Relaxed structures from a DFT study of Re on Zn's site in ZnSe (F-43m)

They can include metastable forms and reference structures, such as a clean host or a free molecule. Learned potentials proposed many of the starting structures, and made any amorphous part.

A periodic cell (ReSe27Zn26, charge +1, net moment 2 μB), relaxed in DD-RSH-CAM with forces of up to 0.14 eV/Å left:
54
Lattice="-8.4998 0 8.4998 0 8.4998 8.4998 -8.4998 8.4998 0" pbc="T T T"
Zn -5.679 5.681 0.026
Zn -2.831 0.034 2.837
Zn -5.668 2.838 2.83
Zn -2.822 5.619 2.814
Zn -8.47 5.678 2.839
Zn -5.575 8.401 2.934
Zn -8.512 11.351 2.874
Se -4.247 4.233 4.252
Se -7.082 7.056 4.292
Se -9.903 9.91 4.265
Zn -2.923 8.407 5.568
Zn -5.668 0.033 5.663
Zn -5.674 5.618 5.689
Zn -11.333 5.691 5.672
Zn -0.03 5.678 5.661
Zn -8.494 8.501 5.689
Zn -11.329 11.337 5.673
Zn -5.68 11.339 5.681
Se -7.102 4.204 7.108
Se -9.911 7.077 7.09
Se -4.272 7.062 7.087
Se -12.741 9.909 7.093
Se -7.081 9.918 7.09
Se -9.905 12.75 7.087
Re -8.5 0.189 8.499
Zn -8.5 5.669 8.5
Zn -2.819 5.681 8.473
Zn -11.32 8.499 8.503
Zn -5.678 8.5 8.498
Zn -14.132 11.338 8.502
Zn -8.498 11.332 8.501
Zn -2.872 11.343 8.498
Se -9.837 15.675 9.846
Se -9.897 4.205 9.893
Se -12.723 7.06 9.916
Se -7.087 7.078 9.911
Se -9.915 9.918 9.912
Se -4.256 9.911 9.909
Se -12.733 12.77 9.92
Se -7.09 12.75 9.916
Se -15.493 9.82 10.013
Zn -5.667 5.689 11.326
Zn -8.504 8.503 11.311
Zn -11.32 11.338 11.318
Se -9.914 7.059 12.712
Se -7.093 9.911 12.737
Se -12.75 9.952 12.749
Se -9.928 12.772 12.738
Se -12.749 15.6 12.75
Se -15.573 12.77 12.76
Zn -8.488 11.355 14.12
Se -10.007 9.836 15.484
Se -12.767 12.773 15.578
Se -15.66 15.676 15.657

A periodic cell (ReSe27Zn26, charge +1), relaxed in DD-RSH-CAM with forces of up to 0.21 eV/Å left:
54
Lattice="-8.4998 0 8.4998 0 8.4998 8.4998 -8.4998 8.4998 0" pbc="T T T"
Zn -2.854 2.856 0.027
Zn -5.639 5.65 0.031
Zn -5.669 2.841 2.83
Zn -2.842 5.658 2.839
Zn -2.854 0.058 2.855
Zn -0.029 2.856 2.854
Zn -8.468 5.649 2.865
Zn -5.63 8.463 2.872
Se -4.248 4.235 4.252
Se -7.082 7.083 4.263
Se -9.902 9.913 4.266
Zn -5.646 0.058 5.644
Zn -8.471 2.857 5.645
Zn -0.032 5.651 5.636
Zn -2.867 8.464 5.63
Zn -11.328 5.689 5.673
Zn -5.657 5.658 5.661
Zn -8.495 8.498 5.686
Zn -11.329 11.338 5.671
Zn -5.678 11.332 5.677
Se -7.079 4.257 7.08
Se -9.911 7.077 7.089
Se -4.258 7.085 7.083
Se -12.735 9.913 7.096
Se -7.084 9.918 7.088
Se -9.91 12.749 7.088
Zn -5.647 2.855 8.472
Zn -8.499 5.669 8.5
Zn -2.859 5.651 8.468
Zn -11.316 8.497 8.503
Zn -5.682 8.498 8.497
Zn -8.499 11.331 8.5
Re -8.496 16.979 8.503
Se -9.92 4.257 9.92
Se -12.74 7.084 9.917
Se -7.087 7.078 9.912
Se -15.599 9.879 9.9
Se -9.913 9.918 9.913
Se -4.264 9.915 9.905
Se -12.752 12.748 9.925
Se -7.088 12.75 9.913
Se -9.897 15.604 9.901
Zn -5.672 5.687 11.326
Zn -8.503 8.499 11.314
Zn -11.322 11.332 11.322
Se -9.916 7.085 12.738
Se -7.096 9.915 12.734
Se -15.573 12.748 12.745
Se -12.749 15.594 12.75
Se -12.748 9.943 12.751
Se -9.928 12.748 12.756
Se -9.896 9.88 15.603
Se -12.745 12.748 15.573
Se -15.6 15.604 15.601

A periodic cell (ReSe27Zn26, charge -1), relaxed in DD-RSH-CAM with forces of up to 0.11 eV/Å left:
54
Lattice="-8.4998 0 8.4998 0 8.4998 8.4998 -8.4998 8.4998 0" pbc="T T T"
Zn -2.794 5.615 2.822
Zn -8.488 5.72 2.783
Se -4.229 4.217 4.256
Se -7.044 7.047 4.273
Se -9.893 9.901 4.251
Zn -8.464 2.852 5.615
Zn -2.899 8.373 5.584
Zn -5.659 5.616 5.693
Zn -8.475 8.484 5.656
Zn -11.306 11.316 5.679
Se -7.062 4.195 7.11
Se -4.245 7.027 7.109
Se -9.898 7.067 7.086
Se -12.735 9.901 7.09
Se -7.066 9.908 7.084
Se -9.896 12.747 7.088
Zn -8.489 5.635 8.495
Zn -14.208 5.723 8.498
Zn -11.33 8.485 8.507
Zn -5.65 8.49 8.496
Zn -8.479 11.345 8.505
Zn -2.865 11.349 8.513
Zn -14.18 11.256 8.572
Zn -11.243 14.212 8.558
Se -9.753 15.687 9.811
Se -9.875 4.194 9.921
Se -12.713 7.049 9.939
Se -7.072 7.062 9.911
Se -15.63 9.765 9.858
Se -9.902 9.909 9.916
Se -4.222 9.876 9.927
Se -12.729 12.748 9.907
Se -7.05 12.726 9.937
Zn -14.172 8.495 11.314
Zn -8.49 8.491 11.331
Zn -16.912 11.258 11.309
Zn -11.319 11.339 11.341
Zn -5.644 11.294 11.337
Zn -14.141 14.159 11.341
Zn -11.246 16.939 11.291
Se -9.877 7.028 12.734
Se -12.759 9.911 12.723
Se -9.895 12.787 12.715
Se -12.738 15.602 12.75
Se -7.058 9.877 12.757
Se -15.574 12.749 12.757
Zn -14.141 11.34 14.165
Zn -16.929 14.213 14.238
Zn -11.329 14.166 14.157
Zn -14.199 16.94 14.239
Se -10.155 10.048 15.32
Se -12.771 12.789 15.594
Se -15.682 15.69 15.732
Re -8.724 8.777 16.767

A periodic cell (ReSe27Zn26, net moment 1 μB), relaxed in DD-RSH-CAM:
54
Lattice="-8.4998 0 8.4998 0 8.4998 8.4998 -8.4998 8.4998 0" pbc="T T T"
Zn -2.817 5.633 2.822
Zn -8.492 5.695 2.819
Zn -11.316 8.499 2.82
Zn -8.476 11.321 2.849
Zn -5.611 8.448 2.89
Se -4.247 4.236 4.252
Se -7.077 7.063 4.276
Se -9.91 9.91 4.255
Zn -2.892 8.449 5.605
Zn -5.676 5.633 5.684
Zn -11.333 5.68 5.667
Zn -14.181 8.499 5.683
Zn -8.496 8.501 5.672
Zn -11.329 11.332 5.672
Zn -5.673 11.345 5.673
Se -7.092 4.207 7.097
Se -9.91 7.076 7.09
Se -4.266 7.065 7.085
Se -12.746 9.91 7.09
Se -7.084 9.918 7.087
Se -9.914 12.752 7.084
Re -8.513 0.14 8.487
Zn -14.184 5.696 8.507
Zn -8.5 5.653 8.5
Zn -2.81 5.698 8.501
Zn -11.329 8.501 8.503
Zn -5.67 8.502 8.498
Zn -14.155 11.319 8.525
Zn -8.499 11.346 8.501
Zn -2.855 11.332 8.48
Se -9.902 4.207 9.907
Se -12.726 7.064 9.922
Se -7.088 7.076 9.911
Se -9.913 9.918 9.915
Se -4.249 9.909 9.913
Se -7.08 12.75 9.92
Se -12.738 12.767 9.913
Se -9.845 15.648 9.859
Se -15.519 9.849 9.985
Zn -5.667 5.678 11.332
Zn -8.502 8.502 11.328
Zn -11.327 11.345 11.325
Zn -5.666 11.331 11.331
Se -9.915 7.065 12.731
Se -12.751 9.944 12.748
Se -7.085 9.91 12.748
Se -9.918 12.772 12.734
Se -15.584 12.767 12.762
Se -12.75 15.598 12.75
Zn -8.517 11.334 14.14
Zn -8.499 5.697 14.186
Se -9.999 9.885 15.495
Se -12.765 12.772 15.583
Se -15.643 15.648 15.653

A periodic cell (ReSe27Zn26, net moment 3 μB), relaxed in DD-RSH-CAM:
54
Lattice="-8.4998 0 8.4998 0 8.4998 8.4998 -8.4998 8.4998 0" pbc="T T T"
Zn -8.457 5.635 2.846
Zn -2.852 5.673 2.828
Zn -0.021 2.889 2.867
Zn -5.66 8.504 2.855
Se -9.91 9.903 4.238
Se -4.25 4.235 4.25
Se -7.074 7.075 4.258
Zn -8.483 2.886 5.635
Zn -0.045 5.632 5.651
Zn -11.34 5.69 5.665
Zn -5.649 5.672 5.672
Zn -8.495 8.504 5.663
Zn -11.359 11.291 5.657
Se -7.081 4.266 7.087
Se -9.92 7.094 7.085
Se -4.225 7.08 7.086
Se -12.788 9.897 7.092
Se -7.073 9.907 7.082
Se -9.929 12.696 7.069
Re -8.489 0.08 8.507
Zn -11.337 2.866 8.492
Zn -5.662 2.868 8.507
Zn -8.5 5.689 8.499
Zn -11.351 8.503 8.503
Zn -5.648 8.503 8.496
Zn -8.5 11.316 8.499
Zn -11.306 14.149 8.48
Zn -5.693 14.148 8.516
Se -9.919 4.267 9.914
Se -12.774 7.08 9.914
Se -7.078 7.094 9.915
Se -9.925 9.907 9.918
Se -4.213 9.899 9.909
Se -7.07 12.697 9.931
Se -12.737 12.77 9.921
Se -9.83 15.533 9.876
Se -15.548 9.981 9.997
Zn -5.66 5.69 11.332
Zn -8.505 8.503 11.336
Zn -11.335 11.338 11.33
Zn -5.643 11.292 11.342
Zn -11.279 16.962 11.295
Se -9.925 7.075 12.743
Se -9.932 12.77 12.74
Se -12.749 15.611 12.749
Se -12.746 9.929 12.752
Se -7.089 9.903 12.763
Se -15.565 12.77 12.76
Zn -11.333 8.507 14.151
Zn -14.163 11.337 14.169
Zn -14.222 16.96 14.202
Se -9.942 9.976 15.516
Se -12.759 12.769 15.578
Se -15.669 15.529 15.621

A periodic cell (ReSe27Zn26, net moment 5 μB), relaxed in DD-RSH-CAM:
54
Lattice="-8.4998 0 8.4998 0 8.4998 8.4998 -8.4998 8.4998 0" pbc="T T T"
Zn -8.479 5.651 2.843
Zn -2.841 5.668 2.83
Zn -11.333 8.501 2.841
Zn -0.009 2.865 2.855
Zn -5.648 8.495 2.858
Se -9.908 9.912 4.25
Se -4.249 4.243 4.25
Se -7.078 7.076 4.255
Zn -8.492 2.863 5.646
Zn -11.33 5.675 5.669
Zn -5.659 5.668 5.67
Zn -0.021 5.651 5.657
Zn -8.494 8.502 5.667
Zn -11.344 11.316 5.663
Se -7.085 4.253 7.086
Se -9.915 7.088 7.086
Se -4.24 7.079 7.083
Se -12.761 9.909 7.091
Se -7.079 9.911 7.084
Se -9.921 12.724 7.077
Re -8.494 0.042 8.503
Zn -11.348 2.862 8.502
Zn -5.65 2.864 8.497
Zn -8.5 5.679 8.5
Zn -11.34 8.501 8.503
Zn -5.66 8.501 8.496
Zn -8.5 11.326 8.499
Zn -11.332 14.152 8.487
Zn -5.666 14.151 8.512
Se -9.914 4.254 9.915
Se -12.758 7.079 9.918
Se -7.083 7.088 9.914
Se -9.919 9.911 9.916
Se -4.238 9.909 9.909
Se -7.077 12.725 9.923
Se -12.741 12.758 9.924
Se -15.517 9.98 9.988
Se -9.948 15.53 9.958
Zn -5.669 5.676 11.33
Zn -8.506 8.502 11.332
Zn -11.329 11.339 11.331
Zn -5.657 11.317 11.336
Se -9.92 7.076 12.747
Se -9.921 12.757 12.745
Se -12.749 15.575 12.75
Se -12.747 9.928 12.752
Se -7.091 9.911 12.751
Se -15.576 12.758 12.757
Zn -11.348 8.496 14.145
Zn -5.666 8.5 14.157
Zn -14.169 11.339 14.168
Se -9.976 9.977 15.518
Se -15.549 15.528 15.542
Se -12.755 12.757 15.577

A periodic cell (ReSe27Zn26, charge +2, net moment 3 μB), relaxed in DD-RSH-CAM:
54
Lattice="-8.4998 0 8.4998 0 8.4998 8.4998 -8.4998 8.4998 0" pbc="T T T"
Zn -2.89 2.868 0.03
Zn -5.627 5.656 0.067
Zn -5.67 2.851 2.828
Zn -2.819 5.612 2.821
Zn -2.888 0.105 2.889
Zn -0.035 2.868 2.892
Zn -8.434 5.656 2.874
Zn -5.558 8.392 2.944
Se -4.247 4.232 4.253
Se -7.074 7.068 4.294
Se -9.897 9.911 4.279
Zn -5.612 0.105 5.61
Zn -8.468 2.871 5.604
Zn -0.067 5.656 5.626
Zn -2.939 8.399 5.559
Zn -2.827 2.849 5.674
Zn -5.677 5.612 5.682
Zn -11.321 5.69 5.679
Zn -8.491 8.496 5.701
Zn -5.685 11.332 5.686
Se -7.106 4.207 7.106
Se -9.91 7.075 7.091
Se -4.288 7.072 7.076
Se -12.723 9.911 7.103
Se -7.086 9.922 7.088
Se -9.904 12.755 7.095
Zn -2.873 5.656 8.431
Re -8.499 0.09 8.502
Zn -5.613 2.865 8.466
Zn -8.499 5.675 8.5
Zn -11.301 8.496 8.508
Zn -5.698 8.498 8.493
Zn -8.498 11.326 8.502
Se -9.893 4.208 9.894
Se -12.708 7.069 9.925
Se -7.089 7.076 9.91
Se -9.912 9.922 9.913
Se -4.274 9.914 9.899
Se -12.737 12.767 9.927
Se -7.091 12.757 9.909
Se -9.867 15.665 9.871
Se -15.523 9.804 9.98
Zn -5.68 5.69 11.319
Zn -8.506 8.498 11.3
Zn -11.315 11.332 11.312
Se -9.922 7.072 12.71
Se -7.1 9.915 12.723
Se -12.75 9.956 12.749
Se -9.931 12.77 12.735
Se -12.749 15.587 12.75
Se -15.57 12.768 12.763
Se -9.973 9.816 15.522
Se -12.763 12.769 15.571
Se -15.628 15.666 15.632

A periodic cell (ReSe27Zn26, charge -1, net moment 4 μB), relaxed in HSE06:
54
Lattice="-8.4998 0 8.4998 0 8.4998 8.4998 -8.4998 8.4998 0" pbc="T T T"
Se -7.079 7.072 4.246
Se -9.913 9.907 4.242
Se -4.249 4.244 4.251
Zn -5.668 5.67 5.676
Zn -8.495 8.502 5.655
Zn -11.339 11.314 5.664
Zn -8.491 14.171 5.683
Se -7.081 4.242 7.09
Se -9.916 7.086 7.086
Se -4.234 7.072 7.086
Se -12.765 9.908 7.085
Se -7.079 9.911 7.083
Se -9.922 12.731 7.077
Re -8.494 0.077 8.496
Zn -8.5 5.668 8.499
Zn -11.35 8.503 8.502
Zn -5.649 8.503 8.496
Zn -14.171 11.332 8.528
Zn -8.499 11.337 8.5
Zn -11.305 14.171 8.523
Zn -5.691 14.169 8.479
Se -9.916 4.243 9.912
Se -12.762 7.072 9.916
Se -7.082 7.087 9.915
Se -9.919 9.911 9.918
Se -4.233 9.908 9.917
Se -7.076 12.731 9.925
Se -12.746 12.758 9.92
Se -9.907 15.565 9.917
Se -15.539 9.961 9.985
Zn -11.331 5.671 11.325
Zn -14.164 8.516 11.339
Zn -8.505 8.502 11.344
Zn -16.994 11.344 11.34
Zn -11.338 11.349 11.336
Zn -5.662 11.313 11.336
Zn -14.162 14.173 11.338
Zn -8.51 14.173 11.315
Zn -11.304 16.961 11.312
Se -9.918 12.759 12.744
Se -12.749 15.585 12.75
Se -9.918 7.073 12.757
Se -12.748 9.93 12.75
Se -7.084 9.906 12.76
Se -15.579 12.759 12.756
Zn -11.335 8.518 14.162
Zn -14.161 11.348 14.163
Zn -8.507 11.344 14.16
Zn -11.338 14.173 14.159
Zn -14.194 16.96 14.188
Se -9.961 9.964 15.519
Se -12.751 12.758 15.579
Se -15.587 15.558 15.582
Zn -11.33 11.333 16.973
